Computed values

Q: What does PBE give for Sc2V3Sn (space group P63/mmc)?
A: The lattice constant a is 5.237 Å and the lattice constant c is 9.159 Å.

Task: estimate the optB88-vdW result for Lu2Ni12P7 (space group P-6, no. 174) ((0001) biaxial strain, ε_∥ = +4.5%, ε_⊥ = 0).
Answer: density of states within about 0.4 eV of the Fermi level 0.598 states/eV per atom

Q: What does r2SCAN give for Ga2AlP2Sb (space group P3m1, no. 156)?
A: The elastic constant C33 is 158.8 GPa, the elastic constant C44 is 39.63 GPa, the Poisson's ratio (Hill average) is 0.245, the Vickers hardness (empirical estimate) is 6.851 GPa, the longitudinal speed of sound in a polycrystal is 5.651 km/s and the transverse speed of sound in a polycrystal is 3.285 km/s.

Q: What does LDA give for Mg6SeTe5 (space group Cmmm, no. 65) (under biaxial strain of +2.4% in the (001) plane)?
A: The volume is 26 Å³/atom.

Q: What does PBE give for CdS (space group P63mc) (on the lattice of CdSe)?
A: The shear modulus (Hill average) is 17.98 GPa, the Young's modulus (Hill average) is 44.18 GPa, the elastic constant C11 is 52.90 GPa, the elastic constant C12 is 16.91 GPa and the elastic constant C13 is 12.24 GPa.
Experimentally, unstrained CdS (B4 (α-ZnS type), P63mc) has a C11 of 84.31 GPa (300 K). Experimentally, unstrained CdS (P63mc) has a Young's modulus of 41 GPa (polycrystal, 298 K), a C12 of 52.12 GPa (quoted from Bolef et al.) and a C13 of 51 GPa. Experimentally, unstrained CdS (hexagonal, P63mc) has a shear modulus of 15 GPa (polycrystal, 293 K).

Task: estimate the MS2 result for NbW2Mo (space group Cmm2, no. 35) ((010) biaxial strain, ε_∥ = -3%, ε_⊥ = 0).
Answer: density of states within about 0.2 eV of the Fermi level 0.397 states/eV per atom and mean Fermi velocity 8.024 10⁵ m/s

Q: What does PBE give for Cd2SnMgO4 (space group Pmm2, no. 25) (under biaxial strain of -0.8% in the (001) plane)?
A: The longest distance from Sn to its first shell of neighbours is 2.247 Å and the strain normal to the (001) plane is 1.278 %.

Task: estimate the LDA result for PbSnI4 (space group R-3m, no. 166) (under biaxial strain of +1.5% in the (0001) plane).
Answer: computed band gap 1.8 eV

Q: What does GFN1-xTB (tight binding) give for In2AlP2As (space group P3m1, no. 156)?
A: The volume is 25 Å³/atom.

Q: What does LDA give for FePt2Pd (space group P4/mmm, no. 123) (remark: not the ground state)?
A: The magnetic moment is 1.1 μB/atom.

Q: What does r2SCAN+rVV10 give for TiMoS2Se2 (space group P3m1, no. 156) (remark: doubtful)?
A: The density of states within about 0.2 eV of the Fermi level is 0.181 states/eV per atom.

Task: estimate the r2SCAN result for WGeSi (space group Ibam, no. 72) (+1.2% [010] uniaxial strain).
Answer: density of states within about 0.4 eV of the Fermi level 0.152 states/eV per atom, energy relative to the unstrained cell 2.581 meV/atom and uniaxial stress, positive in tension 4.942 GPa

Q: What does PET-OMat-S (machine-learned potential) give for ordered In0.5Ga0.5P (space group P3m1, no. 156) ((0001) biaxial strain, ε_∥ = +1.6%, ε_⊥ = 0)?
A: The energy relative to the unstrained cell is 5.867 meV/atom and the mean in-plane stress, positive in tension is 2.377 GPa.

Q: What does HSE06@PBE give for h-BN (space group P63/mmc) (at 2 GPa)?
A: The computed smallest direct gap is 4.663 eV.
Measurements on BN (hexagonal layered, P63/mmc) find a smallest direct gap of 6.36 eV (film, 300 K, photocurrent excitation spectroscopy).

Q: What does vdW-DF-C09 give for InNbC2 (space group P63mc, no. 186) (under biaxial strain of +1.2% in the (11-20) plane) (remark: doubtful)?
A: The hole mass (harmonic mean over directions) is 0.835 m_e.

Q: What does MACE-MPA-0 (machine-learned potential) give for SnGe (space group Fmmm)?
A: The volume is 24 Å³/atom.

Q: What does LDA give for ordered Hf0.25Zr0.5Ti0.25N (space group P2/m, no. 10) (remark: doubtful: it includes the strain energy of another functional's geometry)?
A: The energy relative to the Cmmm order is -16.49 meV/atom.

Q: What does PBEsol give for Zn2HfSiO6 (space group R3, no. 146)?
A: The computed smallest direct gap is 3.662 eV.

Q: What does HSE06@PBE give for ordered WSe1.5Te0.5 (space group P3m1, no. 156) (uniaxial ε_[11-20] = -3%, ε_⊥ = 0)?
A: The computed smallest direct gap is 1.845 eV.

Q: What does PBE give for ScLaBiAlO6 (space group R3)?
A: The hole mass (harmonic mean over directions) is 3.618 m_e.

Q: What does PBE give for Zr2Fe3Ge (space group P63/mmc, no. 194)?
A: The computed band gap is 0.0 eV.

Q: What does PBE give for ordered CoGa0.5Al0.5 (space group P4/mmm, no. 123) (under biaxial strain of +1.6% in the (100) plane)?
A: The lattice constant c is 5.809 Å, the density is 7.447 g/cm³, the mean distance to the nearest neighbour is 2.494 Å, the shortest distance from Co to its first shell of neighbours is 2.493 Å, the longest distance from Co to its first shell of neighbours is 2.499 Å and the strain normal to the (100) plane is -1.543 %.

Q: What does rev-vdW-DF2 give for Ti2HfVSi8 (space group C222, no. 21)?
A: The volume is 14 Å³/atom.

Task: estimate the PBE+D3(BJ) result for Hf3Se2Te4 (space group P3m1, no. 156) (fixed Ti3Se2Te4 cell).
Answer: computed band gap 0.0 eV